First-principles data

NaLi2CuMoSe4 (P-42m) by PET-OMat-S (machine-learned potential) (remark: not the ground state) => volume 25.0 Å³/atom
MnP-type PdGe (Pnma) by PBEsol => volume 15.8 Å³/atom [measured: volume = 15.75 Å³/atom (diffraction)]
GaIn3N4 (P-43m) by PBE => volume 15.2 Å³/atom
NaLiBa2As2 (P-62m), under biaxial strain of +3% in the (10-10) plane by PBE => volume 30.5 Å³/atom
δ-AuSn (P63/mmc) by revPBE => volume 24.4 Å³/atom [measured: volume = 22.35 Å³/atom (diffraction)]
YNbO4 (I41md) by PET-OMat-S (machine-learned potential) => volume 13.6 Å³/atom [measured: YNbO4 (C2/c): volume = 12.22 Å³/atom (diffraction)]
Ge7Si5 (P3m1) by PBE => volume 22.4 Å³/atom
HfNbC2 (P4/mmm) by revTPSS => volume 11.7 Å³/atom